DFT results

SnSeS in P63mc by r2SCAN+rVV10 shifted to the HSE06 gap -> static refractive index n(0) 2.83, optical permittivity ε$_{opt}$ 7.99, refractive index at a wavelength of 589 nm 3.22, long-wavelength birefringence 0.123, birefringence at 589 nm 0.082, direct absorption onset at α = 1 μm⁻¹ 2.18 eV
Li$_2$CeSmSe$_4$ in No. 10 by r2SCAN shifted to the HSE06 gap -> static refractive index n(0) 2.31, optical permittivity ε$_{opt}$ 5.32, refractive index at a wavelength of 589 nm 2.41, long-wavelength birefringence 0.094, birefringence at 589 nm 0.117, direct absorption onset at α = 1 μm⁻¹ 2.64 eV
Ag₂Sc₂US₆ in C2/m, No. 12 by r2SCAN shifted to the HSE06 gap -> static refractive index n(0) 2.44, optical permittivity ε$_{opt}$ 5.97, refractive index at a wavelength of 589 nm 2.59, long-wavelength birefringence 0.133, birefringence at 589 nm 0.184, direct absorption onset at α = 1 μm⁻¹ 2.54 eV
BaLaBi$_2$Se$_6$ in No. 14 by r2SCAN+rVV10 shifted to the HSE06 gap -> static refractive index n(0) 3.38, optical permittivity ε$_{opt}$ 11.4, refractive index at a wavelength of 589 nm 4.42, long-wavelength birefringence 0.508, birefringence at 589 nm 1.404, direct absorption onset at α = 1 μm⁻¹ 1.48 eV
Rb$_2$TlAlF$_6$ in No. 225 by r2SCAN shifted to the HSE06 gap + SOC -> static refractive index n(0) 1.55, optical permittivity ε$_{opt}$ 2.41, refractive index at a wavelength of 589 nm 1.57, Abbe value 44, direct absorption onset at α = 1 μm⁻¹ 6.25 eV, computed offset of the absorption onset above the band gap 0.16 eV
C$_3$H$_{10}$Cl$_2$N$_2$Pd in No. 57 by r2SCAN+rVV10 shifted to the HSE06 gap -> static refractive index n(0) 1.76, optical permittivity ε$_{opt}$ 3.11, refractive index at a wavelength of 589 nm 1.80, long-wavelength birefringence 0.113, birefringence at 589 nm 0.127, Abbe value 33
ZrSiO$_4$ in No. 141 by r2SCAN shifted to the HSE06 gap -> static refractive index n(0) 1.89, optical permittivity ε$_{opt}$ 3.57, refractive index at a wavelength of 589 nm 1.91, long-wavelength birefringence 0.058, birefringence at 589 nm 0.059, Abbe value 51 [expt.: refractive index = 2 (zircon, rounded to one decimal, opacifier crystals in glaze), electronic permittivity = 3.84 (zircon, above 10^12 Hz), size of the birefringence = 0.055 (zircon, single crystal, visible)]
C$_{16}$H$_{13}$IN$_2$O in No. 2 by r2SCAN+rVV10 shifted to the HSE06 gap -> static refractive index n(0) 1.83, optical permittivity ε$_{opt}$ 3.35, refractive index at a wavelength of 589 nm 1.88, long-wavelength birefringence 0.252, birefringence at 589 nm 0.286, Abbe value 22
CuCoFeF$_6$ in No. 102 by r2SCAN+U shifted to the HSE06 gap -> static refractive index n(0) 2.01, optical permittivity ε$_{opt}$ 4.02, refractive index at a wavelength of 589 nm 1.00, long-wavelength birefringence 0.201, birefringence at 589 nm 0.336, direct absorption onset at α = 1 μm⁻¹ 1.32 eV
monoclinic BaBiO$_3$ in No. 12 by r2SCAN shifted to the HSE06 gap -> static refractive index n(0) 2.72, optical permittivity ε$_{opt}$ 7.37, refractive index at a wavelength of 589 nm 1.89, long-wavelength birefringence 0.096, birefringence at 589 nm 0.184, direct absorption onset at α = 1 μm⁻¹ 1.77 eV [expt.: electronic permittivity = 7 (fit of reflectivity spectra)]
Ba$_4$PdO$_6$ in No. 167 by r2SCAN shifted to the HSE06 gap -> static refractive index n(0) 2.17, optical permittivity ε$_{opt}$ 4.71, refractive index at a wavelength of 589 nm 2.27, long-wavelength birefringence 0.021, birefringence at 589 nm 0.025, Abbe value 14
Ra$_3$IrO$_6$ in No. 12 by r2SCAN shifted to the HSE06 gap -> static refractive index n(0) 2.28, optical permittivity ε$_{opt}$ 5.21, refractive index at a wavelength of 589 nm 2.60, long-wavelength birefringence 0.068, birefringence at 589 nm 0.192, direct absorption onset at α = 1 μm⁻¹ 2.29 eV
N-Nb$_2$O$_5$ by r2SCAN shifted to the HSE06 gap -> static refractive index n(0) 2.16, optical permittivity ε$_{opt}$ 4.65, refractive index at a wavelength of 589 nm 2.23, long-wavelength birefringence 0.029, birefringence at 589 nm 0.043, Abbe value 21 [expt.: Nb2O5 (B, C2/c): refractive index = 2.64 (at 632.8 nm)]
Ca$_2$ZnSbAs in No. 11 by r2SCAN+rVV10 shifted to the HSE06 gap -> static refractive index n(0) 3.10, optical permittivity ε$_{opt}$ 9.63, refractive index at a wavelength of 589 nm 4.22, long-wavelength birefringence 0.406, birefringence at 589 nm 0.745, direct absorption onset at α = 1 μm⁻¹ 1.85 eV
Ca$_{13}$Nb$_3$Si$_8$O$_{36}$ in No. 1 by r2SCAN shifted to the HSE06 gap -> static refractive index n(0) 1.76, optical permittivity ε$_{opt}$ 3.09, refractive index at a wavelength of 589 nm 1.74, long-wavelength birefringence 0.032, birefringence at 589 nm 0.134, direct absorption onset at α = 1 μm⁻¹ 2.07 eV
BaTm2CoO5 in Pnma by r2SCAN+U shifted to the HSE06 gap -> static refractive index n(0) 2.01, optical permittivity ε$_{opt}$ 4.04, refractive index at a wavelength of 589 nm 2.05, long-wavelength birefringence 0.033, birefringence at 589 nm 0.038, Abbe value 37
NaTcCl$_5$ in No. 15 by r2SCAN+rVV10 shifted to the HSE06 gap -> static refractive index n(0) 2.09, optical permittivity ε$_{opt}$ 4.37, refractive index at a wavelength of 589 nm 2.27, long-wavelength birefringence 0.024, birefringence at 589 nm 0.074, direct absorption onset at α = 1 μm⁻¹ 2.48 eV
Rb$_2$Tl$_2$CdBr$_6$ in No. 12 by r2SCAN+rVV10 shifted to the HSE06 gap -> static refractive index n(0) 1.89, optical permittivity ε$_{opt}$ 3.59, refractive index at a wavelength of 589 nm 1.96, long-wavelength birefringence 0.022, birefringence at 589 nm 0.030, Abbe value 19
Li$_3$MnAl$_2$O$_6$ in No. 2 by r2SCAN+U shifted to the HSE06 gap -> static refractive index n(0) 1.75, optical permittivity ε$_{opt}$ 3.06, refractive index at a wavelength of 589 nm 1.79, long-wavelength birefringence 0.131, birefringence at 589 nm 0.147, Abbe value 28
OsCl$_4$ in No. 65 by r2SCAN+rVV10 shifted to the HSE06 gap -> static refractive index n(0) 2.29, optical permittivity ε$_{opt}$ 5.24, refractive index at a wavelength of 589 nm 2.57, long-wavelength birefringence 0.427, birefringence at 589 nm 0.686, direct absorption onset at α = 1 μm⁻¹ 2.17 eV
Nd$_2$NCl$_3$ in No. 60 by r2SCAN shifted to the HSE06 gap -> static refractive index n(0) 2.02, optical permittivity ε$_{opt}$ 4.09, refractive index at a wavelength of 589 nm 2.08, long-wavelength birefringence 0.056, birefringence at 589 nm 0.067, Abbe value 25
NiFeO(PO$_4$) in No. 62 by r2SCAN+U shifted to the HSE06 gap -> static refractive index n(0) 1.91, optical permittivity ε$_{opt}$ 3.64, refractive index at a wavelength of 589 nm 1.97, long-wavelength birefringence 0.131, birefringence at 589 nm 0.178, Abbe value 19
C14H14Cl2Sn in C2/c by r2SCAN+rVV10 shifted to the HSE06 gap -> static refractive index n(0) 1.87, optical permittivity ε$_{opt}$ 3.49, refractive index at a wavelength of 589 nm 1.94, long-wavelength birefringence 0.165, birefringence at 589 nm 0.226, Abbe value 16
C$_{12}$H$_{10}$Cl$_2$HgN$_4$ in No. 2 by r2SCAN+rVV10 shifted to the HSE06 gap -> static refractive index n(0) 1.83, optical permittivity ε$_{opt}$ 3.35, refractive index at a wavelength of 589 nm 1.88, long-wavelength birefringence 0.189, birefringence at 589 nm 0.214, Abbe value 23
C$_{12}$H$_{13}$NO$_4$ in No. 2 by r2SCAN+rVV10 shifted to the HSE06 gap -> static refractive index n(0) 1.79, optical permittivity ε$_{opt}$ 3.20, refractive index at a wavelength of 589 nm 1.87, long-wavelength birefringence 0.510, birefringence at 589 nm 0.658, Abbe value 10
K$_2$PbUS$_4$ in No. 10 by r2SCAN+rVV10 shifted to the HSE06 gap -> static refractive index n(0) 2.25, optical permittivity ε$_{opt}$ 5.06, refractive index at a wavelength of 589 nm 2.36, long-wavelength birefringence 0.200, birefringence at 589 nm 0.272, direct absorption onset at α = 1 μm⁻¹ 2.71 eV
KGe2V3O9 in P63/mmc by r2SCAN+U shifted to the HSE06 gap -> static refractive index n(0) 1.85, optical permittivity ε$_{opt}$ 3.41, refractive index at a wavelength of 589 nm 1.91, long-wavelength birefringence 0.187, birefringence at 589 nm 0.253, Abbe value 14
Nb$_2$FeNiSn$_2$ in No. 122 by r2SCAN shifted to the HSE06 gap -> static refractive index n(0) 4.78, optical permittivity ε$_{opt}$ 22.8, refractive index at a wavelength of 589 nm 6.02, long-wavelength birefringence 0.043, birefringence at 589 nm 0.970, direct absorption onset at α = 1 μm⁻¹ 1.42 eV
Ca$_3$Sn$_2$Si$_4$O$_{14}$ in No. 15 by r2SCAN shifted to the HSE06 gap -> static refractive index n(0) 1.77, optical permittivity ε$_{opt}$ 3.14, refractive index at a wavelength of 589 nm 1.80, long-wavelength birefringence 0.044, birefringence at 589 nm 0.046, Abbe value 35
FrRb$_4$Au$_5$ in No. 123 by r2SCAN shifted to the HSE06 gap -> static refractive index n(0) 2.52, optical permittivity ε$_{opt}$ 6.34, refractive index at a wavelength of 589 nm 3.17, long-wavelength birefringence 0.035, birefringence at 589 nm 0.148, direct absorption onset at α = 1 μm⁻¹ 1.84 eV
K3CeU2Se6 in C2/m by r2SCAN+rVV10 shifted to the HSE06 gap -> static refractive index n(0) 2.68, optical permittivity ε$_{opt}$ 7.19, refractive index at a wavelength of 589 nm 2.00, long-wavelength birefringence 0.662, birefringence at 589 nm 0.382, direct absorption onset at α = 1 μm⁻¹ 1.02 eV
CaAsSe$_3$ in No. 14 by r2SCAN+rVV10 shifted to the HSE06 gap -> static refractive index n(0) 2.75, optical permittivity ε$_{opt}$ 7.57, refractive index at a wavelength of 589 nm 3.14, long-wavelength birefringence 0.114, birefringence at 589 nm 0.254, direct absorption onset at α = 1 μm⁻¹ 2.47 eV